At the r2SCAN + SOC level, Na2LaAcTe4 (P2/m) shows a r2SCAN+SOC band gap of 1.64 eV. At the r2SCAN + SOC level, monoclinic FeRuP4 (P2/m) shows a r2SCAN+SOC band gap of 0.49 eV. According to r2SCAN + SOC, orthorhombic Sr3SnH2 (Cmcm) has a r2SCAN+SOC band gap of 0.40 eV. At the r2SCAN + SOC level, trigonal Cs3SrCd2F9 (P-3m1) shows a r2SCAN+SOC band gap of 5.14 eV. At the r2SCAN + SOC level, hexagonal nickel(IV) oxide (NiO2) (P63mc) shows a r2SCAN+SOC band gap of 1.31 eV. At the r2SCAN + SOC level, ε-oxovanadium(V) phosphate (Cc) shows a r2SCAN+SOC band gap of 2.03 eV. According to r2SCAN + SOC, orthorhombic C4H7ClN2Na2O4S (Imma) has a r2SCAN+SOC band gap of 3.15 eV. Experiment gives Li2Ti6O13 (C2/m) a band gap of 3.52 eV (powder). According to r2SCAN + SOC, monoclinic lithium hexatitanate (Li2Ti6O13) (C2/m) has a r2SCAN+SOC band gap of 3.43 eV. At the r2SCAN + SOC level, monoclinic CsCu2AuS2 (C2/m) shows a r2SCAN+SOC band gap of 1.50 eV. According to r2SCAN + SOC, orthorhombic strontium acetylide (SrC2) (Immm) has a r2SCAN+SOC band gap of 2.92 eV. According to r2SCAN + SOC, orthorhombic Ra4Te3Se (Cmmm) has a r2SCAN+SOC band gap of 1.98 eV. According to r2SCAN + SOC, cubic Ra2MgPoO6 (Fm-3m) has a r2SCAN+SOC band gap of 0.86 eV.